Simulation summary

Task: estimate the LDA result for GeAs4STe6 [P-3m1] (remark: doubtful: it includes the strain energy of another functional's geometry).
Answer: formation energy 0.0 eV per atom

Q: What does SCAN give for In2YKCl6 [No. 146] (sheared by +3% between the [1-100] and [0001] axes) (remark: doubtful)?
A: The electron effective mass is 0.96 electron masses.

Task: estimate the MACE-MPA-0 (machine-learned potential) result for Mn3Fe5 [No. 139].
Answer: volume 11 Å³ per atom

Q: What does r²SCAN give for Zn2HgTe3 [No. 44]?
A: The volume is 31 Å³ per atom.

Q: What does r2SCAN+D3(BJ) give for α-Bi2SeO5?
A: The lattice constant a is 11.36 Å, the lattice constant b is 16.27 Å, the lattice constant c is 5.480 Å, the density is 7.567 g/cm³ and the mean distance to the nearest neighbour is 1.928 Å.
Measurements on it find a = 11.425, b = 16.244, c = 5.487 Å (293 K, diffraction, on the paper's own axes).

Q: What does GGA-PBEsol give for CsK2AsO4 [I-42m] (-0.5% uniaxial strain along [110]) (remark: doubtful)?
A: The hole mass (harmonic mean over directions) is 3.335 m_e.

Q: What does MACE-MPA-0+D3(BJ) (machine-learned potential) give for Zr3GeO8 [No. 121] (3 GPa)?
A: The volume is 11 Å³ per atom.
In the lab, Zr3GeO8 (I-42m) at ambient pressure shows a volume of 10.91 Å³/atom (diffraction).

Q: What does MACE-MPA-0+D3(BJ) (machine-learned potential) give for Zr2SiGeO8 [No. 119]?
A: The volume is 12 Å³ per atom.